{"compound": "FeCr2S4", "space_group": "R-3m", "measured": "FeCr2S4 (Fd-3m): ordered moment = 3.69 μB (for Fe, 4 K, neutron powder diffraction); FeCr2S4 (spinel, Fd-3m): saturation moment per atom = 0.227 μB", "method": "PBE", "maximum local magnetic moment [μ_B]": 2.86, "saturation magnetic polarisation J_s [T]": 0.19, "Fermi-level spin polarization magnitude [%]": 100, "energy gain of the FM state over the most stable alternative spin configuration [meV per magnetic atom]": -122}
{"compound": "Li6NiCl8", "space_group": "Fm-3m", "method": "r2SCAN+rVV10", "net magnetization [μ_B/atom]": 0.0}
{"compound": "CsTcO(OH)F2", "space_group": "Pnma", "method": "HSE06", "V/N [Å³/atom]": 14}
{"compound": "NpPd3", "space_group": "Pm-3m", "method": "PBE", "ΔE_f [eV atom⁻¹]": -0.5}
{"compound": "Li2PdI6", "space_group": "P-31m", "method": "r2SCAN+rVV10", "ΔE_f [eV atom⁻¹]": -0.6}
{"compound": "FeThI5Br", "space_group": "P1", "method": "r2SCAN+U+rVV10", "ΔE_f [eV atom⁻¹]": -1.1}
{"compound": "Fe2NiGa", "space_group": "Imma", "method": "PBE", "D_calc [g/cc]": 8.36, "energy above the lowest-energy combination of other phases [meV/atom]": 17, "cohesive energy (E_coh) [eV atom⁻¹]": 4.49, "electronic DOS g(E_F) [per eV per atom]": 0.54}
{"compound": "LaPdBi", "space_group": "F-43m", "method": "HSE06", "calculated minimum direct energy gap [eV]": 0.90, "D_calc [g/cc]": 9.16, "energy above the lowest-energy combination of other phases [meV/atom]": -131}
{"compound": "AgLa2FeO6", "space_group": "P21/c", "method": "PBE", "calculated electronic band gap [eV]": 0.3}
{"compound": "LiBiPoI2", "space_group": "R3m", "method": "r2SCAN", "ΔE_f [eV atom⁻¹]": -0.8}
{"compound": "AcFeO3", "space_group": "Pm-3m", "method": "r2SCAN+U", "bulk modulus K [GPa]": 184}
{"compound": "MoBrCl3", "space_group": "P-1", "method": "r2SCAN+U+rVV10", "D_calc [g/cc]": 3.64, "energy above the lowest-energy combination of other phases [meV/atom]": 125}
{"compound": "CsAgCl2", "space_group": "Cmcm", "method": "PBE", "ΔE_f [eV atom⁻¹]": -1.3}
{"compound": "TaVCo2", "space_group": "Fm-3m", "method": "r2SCAN", "bulk modulus K [GPa]": 212}
{"compound": "YHf4OsAu4", "space_group": "P4/m", "method": "PBE", "V/N [Å³/atom]": 20}
{"compound": "LiCrN2", "space_group": "I-42d", "method": "r2SCAN", "calculated electronic band gap [eV]": 0.0}
{"compound": "TlAlAs2O6", "space_group": "P312", "method": "r2SCAN+rVV10", "calculated minimum direct energy gap [eV]": 3.78}
{"compound": "ZnB2Se4", "space_group": "I-4", "method": "r2SCANh", "calculated minimum direct energy gap [eV]": 3.30, "D_calc [g/cc]": 5.13, "energy above the lowest-energy combination of other phases [meV/atom]": 56}
{"compound": "K2Li2GeS4", "space_group": "P2/c", "method": "HSE06", "net magnetization [μ_B/atom]": 0.0}
{"compound": "CrZrF6", "space_group": "I4/mmm", "method": "r2SCAN+U+rVV10", "net magnetization [μ_B/atom]": 0.0}
{"compound": "Cs4I3F", "space_group": "I-4m2", "method": "HSE06", "calculated electronic band gap [eV]": 4.6}
{"compound": "Hf2Os2Ir4B", "space_group": "I4/mmm", "method": "r2SCAN", "D_calc [g/cc]": 19.36, "energy above the lowest-energy combination of other phases [meV/atom]": 17, "cohesive energy (E_coh) [eV atom⁻¹]": 7.81, "electronic DOS g(E_F) [per eV per atom]": 0.33}
{"compound": "PuS", "space_group": "R-3m", "method": "r2SCAN", "maximum local magnetic moment [μ_B]": 4.88, "saturation magnetic polarisation J_s [T]": 0.00, "Fermi-level spin polarization magnitude [%]": 0.0, "energy gain of the FM state over the most stable alternative spin configuration [meV per magnetic atom]": -137.3}
{"compound": "KMgInSb2", "space_group": "Cmme", "method": "r2SCAN+rVV10", "V/N [Å³/atom]": 32}